Simulation summary

Within r2SCAN+rVV10, Cu2LiO2 [No. 62] is found to have a largest atomic magnetic moment of 0.61 μB, a net magnetization of 0.00 T and an energy by which FM order is favored over the best competing order of -6 meV per magnetic atom. When it is measured, the ordered moment is 0.85 μB (orthorhombic, for Cu, NMR and neutron diffraction). Within r2SCAN+U, MoFeLaCaO6 [No. 7] is found to have a volumetric mass density of 5.82 g/cm3 and an energy relative to the most stable decomposition products of 17 meV atom⁻¹. Within HSE, TaInSr2O6 [No. 87] is found to have a calculated direct band gap of 5.95 eV, a calculated band gap including spin-orbit coupling of 5.93 eV, a volumetric mass density of 7.03 g/cm3 and an energy relative to the most stable decomposition products of 8 meV atom⁻¹. Measurements on TaInSr2O6 (P21/c) find a band gap of 3.84 eV (powder, diffuse reflectance). Within the Boltzmann equation for a metal (on r2SCAN's electron-phonon coupling, with PBEsol's spin-orbit correction), SnMo3Nb3Si [No. 146] is found to have an electron mean free path λ at 300 K (r2SCAN, with any SOC correction) of 4.0 nm, an intrinsic (phonon-limited) resistivity ρe-ph at T = 300 K (r²SCAN plus SOC correction, if any) of 55.71 μΩ cm, a line resistivity at 8 nm linewidth and 300 K (square cross-section, r2SCAN with any spin-orbit coupling correction) of 71.4 μΩ cm, an electron Drude lifetime τD at T = 300 K from r2SCAN, with spin–orbit correction if any of 9.9 fs, a ρ_max/ρ_min over crystal directions of 1.03 and a ρel-ph (T = 300 K, lowest-resistivity direction) of 54.51 μΩ cm. SnAl2Ti5 [No. 139] was studied in r²SCAN, where its largest atomic magnetic moment equals 0.43 μB, its net magnetization equals 0.00 T, its abs(P(EF)) equals 0.00 % and its energy by which FM order is favored over the best competing order equals -4 meV per magnetic atom. Within r²SCAN, the (100) facet of Al4Co2Mn [No. 123] is found to have a surface energy σ of 1.95 J/m². Zn2Ni3Ca [No. 65] (spin-orbit: if heavy) was studied in phonons alone in r2SCAN, at 300 K, where its intrinsic (phonon-limited) resistivity ρe-ph at T = 300 K (r²SCAN plus SOC correction, if any) equals 13.28 μΩ cm and its electron mean free path λ at 300 K (r2SCAN, with any SOC correction) equals 13.5 nm. Within r²SCAN, L21 AlTiCu2 is found to have a magnetic moment per atom of 0.00 μB/atom. Within r2SCAN+U, Nb2Sn3Co3Li4O16 [No. 8] is found to have a minimum optical phonon frequency at q = 0 of 75 cm⁻¹. CuCrTiSe4 [Imma] was studied in r²SCAN, where its bulk elastic modulus equals 80 GPa. Within r²SCAN, LiSc4Ni3 [I4/mmm] is found to have a volumetric mass density of 4.63 g/cm3, an energy relative to the most stable decomposition products of 41 meV atom⁻¹, an atomisation energy per atom of 4.27 eV per atom and a Fermi-level density of states of 0.67 per eV per atom. Within r2SCAN+U, V6Cu7O19 [No. 2] is found to have a thermal-conductivity-weighted median phonon mean free path Λ50 at 300 K (Boltzmann transport, r2SCAN with Hubbard U) of 31.0 nm, a Γ_4ph/Γ_total of heat-carrying phonons at 300 K (r2SCAN+U, BTE) of 12.9 % and a relative increase in r²SCAN+U κph at T = 300 K with isotope scattering switched off of 0.13 %. ZnHgMg2S4 [No. 121] was studied in r2SCAN+rVV10, where its volumetric mass density equals 4.12 g/cm3, its energy relative to the most stable decomposition products equals 46 meV atom⁻¹ and its atomisation energy per atom equals 3.40 eV per atom. yttrium disulfide [No. 12] was studied in r²SCAN, where its volume per atom equals 23.0 Å³ per atom. Within GGA-PBEsol, Pt4Ag7 [Cm] is found to have a magnetic moment per atom of 0.00 μB/atom. Er4O4S3 [No. 38] was studied in r²SCAN, where its volume per atom equals 16.3 Å³ per atom. Within r2SCAN+U, Cu6CaO8 [No. 225] is found to have a magnetic moment per atom of 0.27 μB/atom. Within r²SCAN, Gd2GeO5 [P21/c] (remark: without scattering by spins) is found to have a lattice thermal conductivity along the a axis at 300 K from the Boltzmann transport equation with r2SCAN of 1.72 W/mK, a phonon thermal conductivity along b at 300 K from r²SCAN Boltzmann transport calculations of 2.40 W/mK, a phonon thermal conductivity along the c axis at 300 K from r2SCAN Boltzmann transport calculations of 2.47 W/mK, a lattice contribution to the thermal conductivity at 300 K (directional average, single isotope per element, r2SCAN + BTE) of 2.14 W/mK and a r2SCAN-BTE phonon thermal conductivity at 300 K, maximised over all directions of 2.54 W/mK. Within MPB, on r2SCAN with the gap of HSE06, Ca2La2O5 [Cmce] is found to have a lower wavelength bound of a waveguide's anomalous-dispersion regime of 590 nm. Within r²SCAN, the (101) facet of Hf5Sc5Ge6 [No. 38] is found to have a surface energy σ of 1.59 J/m². Within Boltzmann equation in r2SCAN+rVV10, sulvanite-type NbCu3Te4 is found to have an anisotropy factor κ_lat(max)/κ_lat(min) at T = 300 K from the BTE with the r2SCAN meta-GGA of 1.00, a κ_lat along the lowest-conductivity axis (T = 300 K, BTE, r²SCAN) of 5.68 W/mK, a mean relative phonon linewidth at 300 K (dispersion-corrected r2SCAN) of 1.0 % and a r2SCAN BTE lattice thermal conductivity at 300 K, averaged over x, y and z of 5.68 W/mK. Within an independent-particle absorption spectrum (r2SCAN+rVV10, shifted to HSE06's gap), double perovskite In2MnNiO6 is found to have a theoretical maximum solar cell efficiency for a film 30 nm thick of 1.53 %, a calculated optical absorption edge minus bandgap of 0.12 eV, a birefringence at a wavelength of 589 nm of 0.045 and a RI at 589 nm of 2.54. Within r2SCAN, quasi-harmonic to first order, Cu5Y3 [No. 63] is found to have an average linear CTE at 300 K (r2SCAN) of 16.32 10⁻⁶/K, an average linear thermal expansion coefficient from 300 to 1000 K calculated with r2SCAN of 16.8 10⁻⁶/K, a thermodynamic Gruneisen parameter γth at T = 300 K from the r2SCAN meta-GGA of 1.65 and a (∂P/∂T)_V at 300 K (r2SCAN) of 3.56 MPa/K. Within phonons at Γ and the response to a field (r2SCAN), Li2GeSe3 [No. 36] is found to have a static permittivity entered in the AMSET transport calculation of 7.7 and an effective POP energy of 39 meV.